Simulation summary

crystal; space group; functional; volume [A^3/atom]; experiment
CdP2; Cmc21; r2SCAN+rVV10; 21.9; CdP2 (Pna21): volume 23.07 Å³/atom (diffraction)
VF2; Pmn21, No. 31; r2SCAN+U; 12.8; VF2 (P42/mnm): volume 12.44 Å³/atom (diffraction)
Th6Rb12Se19; P-1, No. 2; r2SCAN+rVV10; 33.9; -
Ti2Co2SnSe; P-4m2; r²SCAN; 15.7; -
Ni6Li13Ge5O21F3; Cm, No. 8; r²SCAN; 8.6; -
Be2PH; P21/m, No. 11; r2SCAN+rVV10; 11.0; -
AlB2; I41/amd, No. 141; r²SCAN; 8.3; -
Mg4BeSi10O25; Cmme; LDA; 13.8; -
SnCs2SiTe4; P21/c, No. 14; r2SCAN+rVV10; 39.8; -
AlSI; P213, No. 198; r²SCAN; 32.7; -
HgMgBaSb2; P3m1, No. 156; HSE06+D3; 30.3; -
Nd2LiTe8Se2; P-4m2, No. 115; vdW-DF3-opt2; 29.4; -
Sc3SbTe2; Immm; r2SCAN+rVV10; 25.2; -
Li4Na2GeSbS2; I-4m2, No. 119; vdW-DF3-opt2; 19.0; -
OsB4; P42/nmc; r²SCAN; 7.9; -
In10CdCs8; P4/nnc, No. 126; r²SCAN; 48.0; -
InCdSbTe; R3m, No. 160; r²SCAN; 35.3; -
Cu2HgO2; P41212; r2SCAN+U; 13.8; -
V3Nb4; P6/mmm, No. 191; PBEsol; 15.8; -
GaSe; C2/m, No. 12; r2SCAN+rVV10; 24.7; GaSe (P63/mmc): volume 24.13 Å³/atom (diffraction)
La3Ge6N11; P4bm; r²SCAN; 14.2; -
Al2LiO4H; R-3m, No. 166; r²SCAN; 7.9; -
Ga2Sc2Sr3BaO10; P21, No. 4; r²SCAN; 14.5; -
CuBS2; I-42d, No. 122; r2SCAN+rVV10; 13.9; -
Ti4NbC3N2; R3m; r²SCAN; 10.1; -
SnCuLi2; F-43m, No. 216; r²SCAN; 15.3; volume 15.49 Å³/atom (diffraction)
Al2B3; P-31m, No. 162; r²SCAN; 9.9; -
Ta2Sc5B12; Immm, No. 71; r²SCAN; 10.2; -
BaSrSnS3; P3m1; r2SCAN+rVV10; 28.2; -
Bi2S3; P63mc, No. 186; r2SCAN+rVV10; 26.2; Bi2S3 (Pnma): volume 25.35 Å³/atom (diffraction)
Cu4SrRaO8; Cmmm, No. 65; HSE06; 15.3; -
ScZr3MoTc7; P3m1; r²SCAN; 17.1; -